SO2 [Aea2]
functional: PBEsol+D3
hole mass (harmonic mean over directions): 1.596 m_e

AgZn2AlSe4 [Pm]
functional: PET-OMat-S (machine-learned potential)
shear modulus (Hill average): 19.91 GPa
Young's modulus (Hill average): 52.80 GPa
Poisson's ratio (Hill average): 0.326
longitudinal speed of sound in a polycrystal: 3.973 km/s
transverse speed of sound in a polycrystal: 2.018 km/s
elastic Debye temperature: 231.3 K

C₉H₆CrO₃ [#11], at 1 GPa
functional: r2SCAN+D3(BJ)
volume: 10.0 Å³/atom
expt.: C9H6CrO3 (P21/m) at ambient pressure: volume = 11.10 Å³/atom (100 K, diffraction)

C₆H₂I₂N₂O [#19]
functional: HSE06+D3(BJ)
remark: doubtful: it includes the strain energy of another functional's geometry
formation energy: 0.17 eV/atom